Simulation summary

formula	symmetry	system	method	remark	result	measured
monoclinic InTeBr	C2/m, #12	-	HSE06+D3(BJ)	-	calculated electronic band gap 1.57 eV	-
cubic BaSrZrTiO6	F-43m, #216	uniaxially strained by +4.5% along [001]	rev-vdW-DF2	-	average electron effective mass 0.62 m_e	-
tetragonal Cr2NiAg	P4/mmm, #123	in the Cr2NiCu lattice	r2SCAN	-	net magnetization 0.00 μB/atom	-
orthorhombic Fe3CoPtNi7	Pmm2, #25	-	r2SCAN	-	net magnetization 1.39 μB/atom	-
In5As2Sb3	Imm2	-	LDA	-	ΔEf -0.14 eV atom⁻¹	-
monoclinic ZnHgSe2	P2_1/m, #11	-	rev-vdW-DF2	-	hole conductivity effective mass (directional harmonic mean) 0.124 m_e; GH 9.09 GPa; VRH Young's modulus 23.24 GPa; νH 0.279	-
trigonal Ta3Nb2CrC6	P3m1, #156	-	PBEsol	-	ΔEf -0.52 eV atom⁻¹	-
V2SSe3	Pmn21	-	rev-vdW-DF2	-	density of states within about 0.4 eV of the Fermi energy 0.623 states/eV per atom; spin polarisation of the electronic states near the Fermi level 3.74 %; largest atomic spin magnetic moment 0.601 μ_B	-
Sn5GeN8	R-3m	-	r2SCAN	-	hole conductivity effective mass (directional harmonic mean) 0.808 m_e	-
orthorhombic CdSnZn2Te4	Ama2, #40	-	SevenNet-l3i5 (machine-learned potential)	-	ΔEf -0.36 eV atom⁻¹	-
tetragonal CrPt6Sb	P4/mmm, #123	-	MACE-MPA-0 (machine-learned potential)	-	lowest zone-centre optic mode frequency (negative when imaginary) 50.71 1/cm	-
hexagonal Mg2Ni	-	-	r2SCAN	-	ΔEf -0.14 eV atom⁻¹	formation enthalpy -39.7 kJ/mol, or -0.137 eV per atom (by calorimetry)
tetragonal gallium monoselenide (GaSe)	I4/mmm, #139	-	PET-OMat-S (machine-learned potential)	-	volume per atom 21.1 A^3/atom	GaSe (P63/mmc): volume 24.13 Å³/atom (diffraction)
orthorhombic Ta11Mo	Immm, #71	-	HSE06	-	ΔEf -0.04 eV atom⁻¹	-
orthorhombic carbon bisulfide (CS2)	Cmce, #64	-	optB88-vdW	-	volume per atom 25.1 A^3/atom	-
tetragonal Nb5Pt2	I4/mmm, #139	-	MACE-MPA-0 (machine-learned potential)	without LO-TO splitting	ω_max(Γ) 211 1/cm	-
tetragonal SrSnSe2	P4/mmm, #123	-	MACE-MPA-0 (machine-learned potential)	-	θD from elastic constants 223.3 K	-
cubic Cd4STe3	P-43m, #215	-	LDA	-	hole conductivity effective mass (directional harmonic mean) 0.133 m_e	-
SmAsO4	I41/a	-	HSE12	-	volume per atom 12.2 A^3/atom	-
orthorhombic Ni6Cu2Zn	Fmmm, #69	-	LDA+SOC	-	density of states within about 0.2 eV of the Fermi energy 1.392 states/eV per atom; largest atomic spin magnetic moment 0.287 μ_B; highest atom-resolved orbital moment mL in absolute value 0.034 μ_B	-
trigonal Zr2HfS2Se4	P3m1, #156	-	MS-PBEl	-	average electron effective mass 0.52 m_e	-
monoclinic Zn8AlGa	C2/m, #12	-	r2SCAN-L	-	density of states within about 0.2 eV of the Fermi energy 0.292 states/eV per atom	-
LaFeC2	Cc	on the lattice of CeFeC2	PBEsol	-	net magnetization 0.17 μB/atom	-
monoclinic SnSi6C3Ge4	Cm, #8	uniaxially strained by +0.75% along [100]	r2SCAN	-	calculated electronic band gap 0.00 eV	-